Simulation summary

Experiment gives BaNi2As2O8 (R-3) an ordered moment of 2 μB (for Ni, 4.2 K, neutron diffraction). With DFT-HSE06, we obtain for rhombohedral BaNi2As2O8 (R-3) a computed largest Eg near the Fermi energy of 4.583 eV, a computed energy gap between occupied and unoccupied states of 4.583 eV and a largest single-site spin moment (m_max) of 1.749 μB.
With DFT-r2SCAN, we obtain for a neutral F monovacancy (V(F)) (site 1 of 3) in orthorhombic RbBeF3 (P212121) (40-atom cell) a computed largest Eg near the Fermi energy of 4.999 eV and a computed energy gap between occupied and unoccupied states of 1.943 eV.